Calculated properties

At the EAM (force field) level, AgCu [R-3m] shows an elastic constant C44 of 31.65 GPa, a Poisson's ratio (Hill average) of 0.364, a longitudinal speed of sound in a polycrystal of 4.101 km/s, a transverse speed of sound in a polycrystal of 1.898 km/s and an elastic Debye temperature of 258.4 K.
At the PBEsol+D3 level, BaSi2 [P4332] (+1.5% uniaxial strain along [001]) (remark: without LO-TO splitting) shows a top optical phonon of 376 cm⁻¹. When BaSi2 (orthorhombic, Pnma) is measured, the highest zone-centre phonon is 486 cm⁻¹ (film, Raman microscopy).
According to DD-r2SCANH, O8 Si3 Sn1 [C2/m] has a calculated smallest direct gap of 6.940 eV.
At the WC level, MgZnO2 [P-3m1] shows a calculated band gap of 1.92 eV. In experiments on Mg0.5Zn0.5O (alloy), the band gap is 4.5 eV (film).